Calculated properties

Compound; System; lab value; Theory; Theoretical energy band gap [eV]
cubic antiperovskite Ca3GeO; under 4 GPa; Ca3GeO (Imma): optical gap = 0.8 eV (from a Tauc plot for a direct gap, at room temperature, by diffuse reflectance, on a pressed powder); HSE06 hybrid DFT; 0.44